| Formula | Space group | System | Functional | Calculated band gap [eV] | lab value |
|---|---|---|---|---|---|
| Ni3Se4 | C2/m, no. 12 | lattice fixed to that of Pd3Se4 | HSE06 | 0.00 | unstrained Ni3Se4 (C2/m): band gap 0 eV (metallic, no gap) |
| Ag3VSSe3 | R3m | - | BLYP | 0.50 | - |
| C15H7Cl2N4O2 | P21/c, no. 14 | at a pressure of 1 GPa | HSE06+D3(BJ) | 0.76 | - |
| Sc2OsCu | P4/mmm, no. 123 | - | LDA | 0.00 | - |
| MgLa2Te4 | R-3m, no. 166 | - | DD-r2SCANH | 2.14 | - |
| RuTeSe | P2/m, no. 10 | - | HSE06 | 0.51 | - |
| Pd2TeSeO6 | Cm | +2% uniaxial strain along [010] | mBEEF | 1.32 | - |
| Al | R-3m, no. 166 | at a pressure of 5 GPa | HSE06 | 0.00 | Al (Fm-3m) at ambient pressure: band gap 0 eV (a metal, no gap) |
| Pb2Hf2ZrO8 | C2/m, no. 12 | at a pressure of 15 GPa | LDA | 2.97 | - |
| Ga2TeSe4 | I4/m, no. 87 | uniaxially strained by +2% along [001], zero transverse strain | GLLB-SC | 2.68 | - |
| 8H-SiC | - | - | LDA | 1.72 | band gap 2.86 eV (8H, indirect, exciton gap) |
| C32H22O2 | P21/c, no. 14 | at a pressure of 2 GPa | HSE06+D3 | 2.19 | - |
| FeCo3Ni2 | Cmmm, no. 65 | - | PBEsol+DMFT | 0.00 | - |
| Ca2HfTiO6 | P4/mcc, no. 124 | - | HSE06 | 4.51 | - |
| YSc2Al2N5 | C2/m | -1% biaxial strain in the (001) plane | r²SCAN | 1.13 | - |
| HgSiSe | P3m1, no. 156 | at a pressure of 3 GPa | HSE06 | 0.00 | - |
| Pb2ZrO6 | P-3m1, no. 164 | lattice fixed to that of Ce2ZrO6 | HSE06 | 0.80 | - |
| TaMo3O8 | R-3, no. 148 | - | HSE06 | 0.00 | - |
| IrSbTe | P213, no. 198 | -1% (111) biaxial strain | TM | 0.57 | - |
| UWN4 | P4/mmm | +1.5% biaxial strain in the (001) plane | WC | 0.00 | - |
| Mg2Zn3S4Se | I-4m2, no. 119 | - | PBE0 | 4.24 | - |
| 211 MAX phase V2AlC | - | +1.5% (10-10) biaxial strain | r²SCAN | 0.00 | unstrained V2AlC (MAX phase, P63/mmc): band gap 0 eV (a metal, no gap) |
| C4H8N10O8 | P-1, no. 2 | at a pressure of 6 GPa | HSE06+D3(BJ) | 3.56 | - |
| Pb2ZrTiO6 | Pmm2, no. 25 | -1.5% (001) biaxial strain | GGA-PBEsol | 2.25 | - |